Simulation summary

GaAl₂P₂As in No. 119, biaxially strained by +4.5% in the (001) plane; r²SCAN+D3(BJ); volume: 22.0 Å³ per atom
RaGa₂H₆ in No. 160; r²SCAN+rVV10; volume: 16.7 Å³ per atom
In4P3Sb in P3m1; LDA; volume: 26.7 Å³ per atom
Ti₃C₂N in No. 139, cell parameters taken from Zr₃C₂N; LDA; density of electronic states g(E) within roughly 0.2 eV on either side of the Fermi level: 0.356 states/eV per atom
GaAl₃N₄ in No. 215, biaxially strained by -0.75% in the (001) plane; GW (G0W0@r²SCAN); computed band gap E_g: 5.00 eV [lab value: GaAl3N4 (alloy, P63mc): band gap 5.2 eV (film, doped, 295 K, photoluminescence)]
Al₂Ti₄O₁₁ in No. 2; SevenNet-l3i5+D3(BJ) (machine-learned potential); ΔH_f: -2.91 eV/atom
CsGeO₆I in No. 149; GGA-PBEsol (remark: without LO-TO splitting); top zone-centre optical mode: 682 cm⁻¹
Ag3Pt in I4/mmm; PET-MAD-S 1.6 (machine-learned potential); ΔH_f: 0.00 eV/atom
Y2CoPdC in P4/mmm; PBEsol+DMFT; computed band gap E_g: 0.00 eV
MoVSe₄ in No. 187; rVV10; density of electronic states g(E) within roughly 0.2 eV on either side of the Fermi level: 0.206 states/eV per atom; spin polarisation of the electronic states near the Fermi level: -57.01 %; maximum spin magnetic moment on a single atom: 0.933 μB
Y₂B₃C in No. 44; r²SCAN; volume: 11.3 Å³ per atom
ZnSb₂S in No. 160; PET-MAD-S 1.6+D3(BJ) (machine-learned potential); volume: 26.9 Å³ per atom
MgZnAl₄O₈ in No. 160; r²SCAN; lowest zone-center optical phonon frequency (negative if imaginary): 204.2 cm⁻¹; Tr(κ_L)/3 at 300 K: 22.64 W/(m·K); lattice thermal conductivity perpendicular to the c axis at 300 K: 22.46 W/(m·K); c-axis phonon thermal conductivity κ_ph at T = 300 K: 23.00 W/(m·K); κ_l,avg (300 K, no isotope scattering): 23.24 W/(m·K)
Nb₄Mo in No. 87; PET-OMAD-S (machine-learned potential); ΔH_f: -0.06 eV/atom
Fe₇Al₂ in No. 164; PBEsol+DMFT; highest long-lived on-site d-electron moment in the paramagnetic (PM) phase: 2.300 μB; max. d-shell μ_inst: 2.599 μB
Na2ThBrCl5 in Cm; r²SCAN+D3(BJ); frequency of the highest optical mode at Γ in the computed cell: 284.1 cm⁻¹; enthalpy of mixing ΔH_mix from the P3̄1m end members Na₂ThBr₆ and Na₂ThCl₆: 1.238 meV per atom